scheelite SrWO4 / DFT-r2SCAN / lattice parameter a: 5.432 Å / unit-cell edge length c: 11.928 Å; vs experimental value: a = 5.417, c = 11.951 Å (powder, diffraction)
CsB3O5 in No. 19 / DFT-r2SCAN / lattice parameter a: 6.222 Å / lattice parameter b: 8.524 Å / unit-cell edge length c: 9.254 Å; vs experimental value: a = 6.18, b = 8.48, c = 9.17 Å (diffraction, on the paper's own axes)
Co3Al2Si3O12 in No. 230 / LAK / lattice parameter a: 11.506 Å; vs experimental value: a = 11.459 Å (diffraction)
ThSi2-type BaGe2 / revPBE+D3 / lattice parameter a: 4.729 Å / unit-cell edge length c: 14.652 Å; vs experimental value: a = 4.755, c = 14.73 Å (alpha-ThSi2 type, high-pressure phase, X-ray diffraction)
inverse spinel NiFe2O4 in No. 74 / optB88-vdW / lattice parameter a: 5.868 Å / lattice parameter b: 5.913 Å / unit-cell edge length c: 8.266 Å
B3 BeSe / DFT-PBE / lattice parameter a: 5.178 Å; vs experimental value: a = 5.14 Å (cF8)
LaB4 in No. 127 / BEEF-vdW / lattice parameter a: 7.314 Å / unit-cell edge length c: 4.187 Å; vs experimental value: a = 7.323, c = 4.181 Å (tetragonal)
Mo / r2SCANh / lattice parameter a: 3.145 Å; vs experimental value: a = 3.147 Å (body-centred cubic)
zabuyelite (Li2CO3) / revPBE / lattice parameter a: 8.441 Å / lattice parameter b: 5.062 Å / unit-cell edge length c: 6.561 Å / lattice angle β: 114.14 °; vs experimental value: a = 8.361, b = 4.977, c = 6.196 Å (298 K, neutron powder diffraction, on the paper's own axes)
FeB-type HfSi in Pnma / DFT-HSE06 / lattice parameter a: 6.885 Å / lattice parameter b: 3.741 Å / unit-cell edge length c: 5.235 Å; vs experimental value: a = 6.889, b = 3.772, c = 5.223 Å (diffraction, on the paper's own axes)
cubic NbN / r2SCANh / lattice parameter a: 4.398 Å; vs experimental value: a = 4.39 Å (cubic, 298 K)
Ba5(BO3)3F in No. 62 / PBE+D3 / lattice parameter a: 7.623 Å / lattice parameter b: 14.849 Å / unit-cell edge length c: 10.303 Å; vs experimental value: a = 7.608, b = 14.83, c = 10.287 Å (293 K, diffraction, on the paper's own axes)
CaFe4Sb12 skutterudite / DFT (LDA) / lattice parameter a: 8.988 Å; vs experimental value: a = 9.171 Å (skutterudite)
NiPS3 in No. 12 / r2SCAN-L / lattice parameter a: 5.857 Å / lattice parameter b: 10.145 Å / unit-cell edge length c: 7.137 Å / lattice angle β: 106.44 °; vs experimental value: a = 5.811, b = 10.089, c = 6.628 Å (monoclinic layered, on the paper's own axes)
Ca5(PO4)3F in No. 176 / r2SCAN+D3 / lattice parameter a: 9.316 Å / unit-cell edge length c: 6.848 Å; vs experimental value: a = 9.39, c = 6.89 Å (apatite)
delafossite AgInO2 / vdW-DF2 / lattice parameter a: 3.403 Å / unit-cell edge length c: 19.488 Å; vs experimental value: a = 3.276, c = 18.875 Å (3-layer polytype, powder X-ray diffraction)